Compound, Space group, Case, Theory, Remark, Result, expt.
lithium manganese(III) oxide (LiMnO2), #70, -, r2SCAN, -, largest local magnetic moment (spin contribution) 3.371 μB, "LiMnO2 (Pmmn): ordered moment = 3.69 μB (for Mn, 11 K, neutron powder diffraction)"
W3OsS4, #2, -, LDA, -, calculated energy band gap 0.0 eV, -
La3W2N6, #139, -, r2SCAN, -, "near-Fermi-level density of states (DOS, window half-width ≈ 0.4 eV) 0.344 states/eV per atom", -
ZrWN, P4/nmm, "neutral N vacancy, 24-atom cell", r2SCAN, -, mean outward displacement of first-shell atoms from the defect site -0.181 Å; maximum host-atom displacement 0.464 Å, -
NbTa8, #139, -, PBEsol, -, elastic tensor component C33 283.8 GPa; elastic tensor component C44 69.64 GPa; highest phonon frequency at q = 0 for the cell used in the calculation 174.7 cm⁻¹; νH 0.355; polycrystalline longitudinal sound velocity 4.256 km/s; vt (polycrystal) 2.016 km/s, -
Fe3Co2Ni, #156, "(11-20) surface, slab thickness = 6.1 Å", HSE06, not the ground state, largest local magnetic moment (spin contribution) 3.358 μB, -
KCNSe, P21/c, "(010) surface, 3.7 Å film", HSE06, -, VBM depth below vacuum 5.9 eV, -
NiCuAl2, #225, "(110) surface, slab thickness = 8.2 Å", PBEsol, -, E_vac − EF 4.8 eV, -
FePtPdNi, #160, "(11-20) surface, slab thickness = 6.7 Å", HSE06, -, "near-Fermi-level density of states (DOS, window half-width ≈ 0.2 eV) 0.318 states/eV per atom; spin polarization ratio near the Fermi energy -6.04 %; largest local magnetic moment (spin contribution) 3.427 μB", -
magnesium telluride (MgTe), #166, "2D sheet, 3-layer-thick film", r2SCAN+D3(BJ), -, EA 3.0 eV, -
HfCu2, P6/mmm, "Ag substituting for Cu, 1 in 24", r2SCAN, -, substitutional energy 0.5 eV, -
YTaO4, Pmn21, -, MACE-MPA-0 (machine-learned potential), -, B0 115 GPa, -